{"formula": "Zr2SSe2Te", "case": "2D sheet", "xc": "r2SCAN", "work function Φ [eV]": 5.1}
{"formula": "stannite-type Cu2CoSiS4", "case": "at 10 gigapascals", "xc": "PBEsol", "lattice parameter a [angstrom]": 4.962, "lattice constant c [angstrom]": 10.05, "crystal density [g/cm3]": 4.592, "average nearest-neighbour interatomic distance [angstrom]": 2.141, "minimum first-shell distance around Cu [angstrom]": 2.181, "longest Cu bond length in the first coordination shell [angstrom]": 2.181, "measured": "Cu2CoSiS4 (stannite, I-42m) at ambient pressure: a = 5.27, c = 10.327 Å (300 K); Cu2CoSiS4 (tetragonal, I-42m) at ambient pressure: density = 3.96 g/cm³ (calculated from X-ray cell)"}
{"formula": "Zr5C2N3", "sg": "No. 166", "xc": "PBEsol", "remark": "doubtful", "density of electronic states g(E) within roughly 0.2 eV on either side of the Fermi level [states/eV per atom]": 0.249}
{"formula": "delta-HfN", "case": "+1.2% (111) biaxial strain", "xc": "PBEsol", "calculated energy gap [eV]": 0.0, "measured": "unstrained HfN (Fm-3m): band gap = 0 eV (a metal, no gap)"}
{"formula": "PdIn", "sg": "No. 221", "case": "uniaxial [110] strain of -3%", "xc": "PBE", "volume per atom [Å3/atom]": 18}
{"formula": "NbAsI", "sg": "No. 187", "xc": "rev-vdW-DF2", "remark": "doubtful", "density of electronic states g(E) within roughly 0.2 eV on either side of the Fermi level [states/eV per atom]": 0.479}
{"formula": "MnFe3Ni4", "sg": "No. 10", "case": "+1.5% (001) biaxial strain", "xc": "AM05", "density of electronic states g(E) within roughly 0.2 eV on either side of the Fermi level [states/eV per atom]": 0.956, "spin polarization around the Fermi energy [%]": 4.13, "maximum spin magnetic moment on a single atom [Bohr magnetons]": 2.509}
{"formula": "Ca7CoPt2O12", "sg": "No. 5", "xc": "r2SCAN", "magnetization M [μB/atom]": 0.1}
{"formula": "Li2CaGeO4", "sg": "No. 121", "case": "under biaxial strain of -1.5% in the (001) plane, other dimensions fixed", "xc": "r2SCAN+rVV10", "directional harmonic mean hole mass ⟨1/mh*⟩⁻¹ [m_e]": 2.250, "strain-induced change in total energy [meV atom⁻¹]": 4.804, "⟨σ∥⟩ (tension positive) [GPa]": -4.717}
{"formula": "AlCl3", "sg": "No. 12", "case": "at 4 gigapascals", "xc": "LDA", "directional harmonic mean hole mass ⟨1/mh*⟩⁻¹ [m_e]": 1.238}
{"formula": "Ru4GeSi3", "sg": "R3", "case": "+1.5% uniaxial strain along [0001], other dimensions held", "xc": "MACE-MPA-0 (machine-learned potential)", "strain-induced change in total energy [meV atom⁻¹]": 3.075, "axial stress under uniaxial loading (tensile positive) [GPa]": 4.711}
{"formula": "beta-quartz GeO2", "case": "at 6 gigapascals", "xc": "r2SCAN", "calculated smallest direct gap [eV]": 4.139, "measured": "GeO2 (rutile, P42/mnm) at ambient pressure: band gap = 4.68 eV"}
{"formula": "ordered AlSe0.5S0.5", "sg": "No. 187", "xc": "r2SCAN+rVV10", "conduction-band effective mass [m_e]": 0.51}
{"formula": "ordered ZnTe0.25Se0.75", "sg": "No. 215", "xc": "HSE06@PBE", "calculated energy gap [eV]": 2.0}
{"formula": "CoNi2Ge6", "sg": "No. 139", "xc": "PET-OMat-S (machine-learned potential)", "lowest optical phonon frequency at Γ (imaginary shown as negative) [cm-1]": 75.16}
{"formula": "NiMn2SnO6", "sg": "R3", "xc": "PBE", "remark": "not the ground state; doubtful", "magnetization M [μB/atom]": 1.0}
{"formula": "CrCl3", "case": "2D sheet, biaxial strain ε∥ = +3%", "xc": "PBEsol", "remark": "without LO-TO splitting", "highest-frequency Γ mode without LO–TO splitting [cm-1]": 367}
{"formula": "TiSSe", "case": "sheet, on the lattice of MoSSe", "xc": "PBEsol", "average nearest-neighbour interatomic distance [angstrom]": 2.421, "thickness t measured between outermost atomic centres [angstrom]": 3.212, "average nearest-neighbor distance at the 6-coordinate Ti site [angstrom]": 2.452}
{"formula": "Ba2TiSnO6", "sg": "No. 225", "case": "+2.25% (110) biaxial strain", "xc": "HSE06", "calculated smallest direct gap [eV]": 3.928}
{"formula": "InGaPSb", "sg": "No. 156", "xc": "PET-OMat-S (machine-learned potential)", "lowest optical phonon frequency at Γ (imaginary shown as negative) [cm-1]": 38.74}
{"formula": "stishovite (SiO2)", "sg": "P42/mnm", "xc": "PBE", "Voigt–Reuss–Hill shear modulus [GPa]": 201.6, "Hill-averaged Young's modulus [GPa]": 484.3, "measured": "shear modulus = 220 GPa (stishovite, 298 K, Voigt-Reuss-Hill average), Young's modulus = 531 GPa (ultrasonic sound velocities)"}
{"formula": "CoAuAs2S2", "sg": "No. 4", "case": "-1.5% (010) biaxial strain", "xc": "PET-OMat-S (machine-learned potential)", "volume per atom [Å3/atom]": 17}
{"formula": "Ba2Mn2Sb2O", "sg": "No. 194", "case": "under biaxial strain of +2% in the (0001) plane, other dimensions fixed", "xc": "MACE-MPA-0 (machine-learned potential)", "strain-induced change in total energy [meV atom⁻¹]": 7.631, "⟨σ∥⟩ (tension positive) [GPa]": 2.061}
{"formula": "W3Ge2Si4", "sg": "No. 139", "case": "under biaxial strain of +2.25% in the (001) plane, other dimensions fixed", "xc": "LDA", "density of electronic states g(E) within roughly 0.2 eV on either side of the Fermi level [states/eV per atom]": 0.151}
{"formula": "AgCuSn", "sg": "P3m1", "xc": "r2SCAN+rVV10", "remark": "doubtful: it includes the strain energy of another functional's geometry", "formation enthalpy [eV/atom]": 0.2}
{"formula": "Ti2Sn3O10", "sg": "No. 65", "xc": "PBE", "conduction-band effective mass [m_e]": 0.76}
{"formula": "cubic HgF2", "case": "same cell size and shape as CdF2", "xc": "PBE", "Voigt–Reuss–Hill shear modulus [GPa]": 19.43, "Hill-averaged Young's modulus [GPa]": 55.54, "C11 [GPa]": 178.5, "C12 [GPa]": 107.3, "C44 [GPa]": 12.64}
{"formula": "trigonal Te", "sg": "No. 154", "xc": "PBE+D3(BJ)", "C44 [GPa]": 48.65, "isotropic Poisson ratio (VRH)": 0.234, "polycrystalline longitudinal elastic wave velocity vl [km s⁻¹]": 3.286, "transverse elastic wave velocity in the polycrystal [km s⁻¹]": 1.936, "Debye characteristic temperature from elastic data [K]": 199.8, "measured": "C44 = 31.4 GPa (trigonal, adiabatic), Poisson's ratio = 0.33 (hexagonal), longitudinal speed of sound = 2.61 km/s, transverse speed of sound = 1.41 km/s (polycrystal, 98% dense, ultrasonic pulse-echo), Debye temperature = 153 K (trigonal)"}
{"formula": "Sc3GaN4", "sg": "R-3m", "xc": "PBEsol", "Voigt–Reuss–Hill shear modulus [GPa]": 127.5, "Hill-averaged Young's modulus [GPa]": 319.6, "C11 [GPa]": 424.0, "C12 [GPa]": 128.1, "C13 [GPa]": 101.5}
{"formula": "Ga2AlP2Sb", "sg": "No. 156", "case": "same cell size and shape as Ga2AlAs2Sb", "xc": "PBEsol", "bulk elastic modulus [GPa]": 49}
{"formula": "LiNbO3", "sg": "R-3c", "case": "at 12 GPa", "xc": "PBEsol", "volume per atom [Å3/atom]": 10, "measured": "LiNbO3 (R-3c) at ambient pressure: volume = 10.29 Å³/atom (diffraction)"}
{"formula": "fluorite TiO2", "sg": "Fm-3m", "xc": "PBEsol", "volume per atom [Å3/atom]": 9, "measured": "TiO2 (P42/mnm): volume = 10.39 Å³/atom (300 K, diffraction)"}